Computed values

r2SCAN gives Nb₂Co [I4/mcm] a calculated energy gap of 0.00 eV.

r2SCAN+U+rVV10 predicts that CrVO4-type VPO₄ [Cmcm] has a calculated energy gap of 1.49 eV.

HSE06 predicts that Rb₆Au₂Se [Immm] has a calculated energy gap of 0.00 eV.

In the lab, InGaP2 (alloy, F-43m) shows a band gap of 1.9 eV (295 K). GW (G0W0@HSE06) predicts that CuAu-ordered InGaP2 [P-4m2] has a calculated energy gap of 1.99 eV.

In experiments on SnWO4 (Pnna), the band gap is 1.7 eV (α (orthorhombic), indirect, approximate). HSE06 predicts that orthorhombic SnWO₄ has a calculated energy gap of 2.11 eV.

r2SCANh gives CuPN2 [I-42d] a calculated energy gap of 3.00 eV.

r2SCAN+rVV10 predicts that Ti₅Te₄ [I4/m] (spin-restricted) has a calculated energy gap of 0.00 eV.

HSE06 gives Cu3AsTe4 [I-42m] a calculated energy gap of 0.00 eV.

LAK gives KBe₄P₃ [P4/mmm] a calculated energy gap of 1.37 eV.

r2SCAN predicts that ZrWO₄ [I4₁/amd] has a calculated energy gap of 1.58 eV.

r2SCANh predicts that AgHg₂GaSe₄ [I-42m] has a calculated energy gap of 0.56 eV.

r2SCAN gives CuGeAsSe [Pca21] a calculated energy gap of 0.11 eV.

r2SCAN gives Hf₃AlO [Cmcm] a calculated energy gap of 0.00 eV.

r2SCAN+U predicts that BaMnF5 [P212121] has a calculated energy gap of 1.92 eV.

r2SCAN gives Ga₄GeSb₂Se [I-42m] a calculated energy gap of 0.33 eV.

r2SCAN predicts that LiTiCoSn [F-43m] has a calculated energy gap of 1.15 eV.